With r2SCAN, we obtain for cubic KO6RuW (space group F-43m) a largest atomic moment of 1.19 μB, a magnetisation of 0.00 T, a size of the spin polarisation at Fermi level of 0.0 % and a lead of parallel spins over the best other order of -168.5 meV per magnetic atom.
Calculations on tetragonal CsNaTe (space group P4/nmm) with HSEsol yield a volume of 39.1 Å³ per atom.
Calculations on orthorhombic lithium aluminum disulfide (LiAlS2) (space group Pmc2_1) with r2SCAN+rVV10 yield an energy of formation of -1.46 eV per atom.
With PBE, we obtain for Sc3Zr2Sn3B (space group P63/mcm) a volume of 21.0 Å³ per atom.
With r2SCAN+rVV10, we obtain for monoclinic CuO5PV (space group Cc) a largest atomic moment of 1.10 μB, a magnetisation of 0.13 T and a lead of parallel spins over the best other order of 19.7 meV per magnetic atom.
Calculations on tetragonal NNiPTh (space group P4/nmm) with r2SCAN yield a density of 8.50 g/cm³, an energy above competing phases of -35 meV/atom, a cohesive energy of 6.07 eV/atom and a states at Fermi level of 0.34 per eV per atom.
Calculations on V2O3F4 (space group Cc) with r2SCAN+U yield a volume of 15.1 Å³ per atom.
With HSE06, we obtain for YBiS3 (space group Pnma) a calculated band gap of 2.34 eV.
With r2SCAN+D4, we obtain for orthorhombic ClLiTeZn (space group Pca2_1) an energy of formation of -1.22 eV per atom.
Calculations on trigonal PdRhTe2 (space group P-3m1) with r2SCAN+rVV10 yield a volume of 21.2 Å³ per atom.
Calculations on monoclinic AuI4Li (space group P2_1/m) with r2SCAN+D4 yield a volume of 35.6 Å³ per atom. Measurements on AuI4Li (P21/c) find a volume of 33.09 Å³/atom (diffraction).
Calculations on tetragonal F4FeRb2 (space group I4/mmm) with r2SCAN+U yield a net moment of 0.00 μB per atom.
With G0W0@r2SCAN, we obtain for rhombohedral BCs2KP2 (space group R-3m) a calculated excess of the least direct gap over the band gap by G0W0, before the exciton of 0.20 eV.
Calculations on tetragonal RbTe4Tl3 (space group I422) with r2SCAN+rVV10 yield a net moment of 0.00 μB per atom.
Calculations on SrZnSn (space group P63/mmc) with r2SCAN+rVV10 yield an energy of formation of -0.63 eV per atom.
Calculations on rhombohedral P2S6Ti (space group R3) with HSE06 yield a calculated band gap of 2.22 eV.
With r2SCAN, we obtain for monoclinic K2Nb2O9W (space group Cm) a volume of 13.4 Å³ per atom.
With r2SCAN, we obtain for tetragonal AlPt2Zn (space group I4/mmm) a shear modulus of 79 GPa and a Young's modulus of 211 GPa.
With r2SCAN, we obtain for tetragonal Cd4F6O (space group P4_2/nmc) (metal: Li) a reduction limit against Li of 2.59 V and a capacity for Li of the first step of reduction of 277 mAh/g.
Calculations on hexagonal LuRbSe2 (space group P6_3/mmc) with r2SCAN+rVV10 yield an energy of formation of -1.97 eV per atom.
Calculations on monoclinic CsMo2NbTe3 (space group P2_1/m) with r2SCAN+rVV10 yield an energy of formation of -0.63 eV per atom.
Calculations on orthorhombic Cl2HKV (space group Cmcm) with r2SCAN+rVV10 yield an energy of formation of -1.47 eV per atom.
With r2SCAN+rVV10, we obtain for rhombohedral HoS3Sc (space group R32) a volume of 22.8 Å³ per atom.
Calculations on GdTa3O9 (space group P321) with PBE yield a volume of 13.8 Å³ per atom.